First-principles data

| formula | space group | system | theory | remark | result | measured |
|---|---|---|---|---|---|---|
| TlCdBiCl6 | P312 | - | r²SCAN | - | unit cell dimension a 6.976 angstrom; c lattice constant 6.903 angstrom; density 4.215 g/cm³; average nearest-neighbour interatomic distance 2.719 angstrom | - |
| Cu4S3O | I-42m | under an applied pressure of 2.5 GPa | r²SCAN | - | unit cell dimension a 4.579 angstrom; c lattice constant 11.69 angstrom; density 4.963 g/cm³; average nearest-neighbour interatomic distance 2.086 angstrom; shortest Cu–neighbor distance in the first coordination shell 2.001 angstrom; d_max from Cu to its first coordination shell 2.294 angstrom | - |
| beta-Mg2V2O7 | - | -2% biaxial strain parallel to (010) | r²SCAN | - | unit cell dimension a 4.832 angstrom; b-axis length 5.471 angstrom; c lattice constant 10.38 angstrom; density 3.369 g/cm³; average nearest-neighbour interatomic distance 1.751 angstrom; shortest O–neighbor distance in the first coordination shell 1.628 angstrom | Mg2V2O7 (triclinic, P-1): a = 4.93, b = 5.42, c = 10.679 Å (powder XRD, on the paper's own axes); unstrained Mg2V2O7 (triclinic, P-1): density 3.1 g/cm³ |
| Be5Pd | F-43m | - | r²SCAN | - | unit cell dimension a 5.975 angstrom; density 4.716 g/cm³; average nearest-neighbour interatomic distance 2.232 angstrom | a = 5.98 Å (C15, ordered); Be5Pd (phase not stated): density 4.67 g/cm³ (X-ray density) |
| LiPdGa2 | Fm-3m | - | r²SCAN | - | unit cell dimension a 6.108 angstrom; density 7.369 g/cm³; average nearest-neighbour interatomic distance 2.645 angstrom | a = 6.055 Å (diffraction) |
| Ag4TeS7 | P1 | +3.6% biaxial strain parallel to (001) | r²SCAN | - | unit cell dimension a 6.730 angstrom; b-axis length 6.835 angstrom; c lattice constant 7.796 angstrom; density 4.594 g/cm³; average nearest-neighbour interatomic distance 2.321 angstrom; shortest Te–neighbor distance in the first coordination shell 2.354 angstrom | - |
| PdNiO2 | R-3m | -0.5% biaxial strain parallel to (0001) | r²SCAN | - | unit cell dimension a 2.844 angstrom; c lattice constant 17.96 angstrom; density 7.805 g/cm³; average nearest-neighbour interatomic distance 1.939 angstrom; shortest Ni–neighbor distance in the first coordination shell 1.917 angstrom; d_max from Ni to its first coordination shell 1.917 angstrom | - |
| Tl3H2Cl | Immm | under an applied pressure of 1.5 GPa | PBEsol | doubtful | unit cell dimension a 3.428 angstrom; c lattice constant 12.02 angstrom; average nearest-neighbour interatomic distance 2.462 angstrom | - |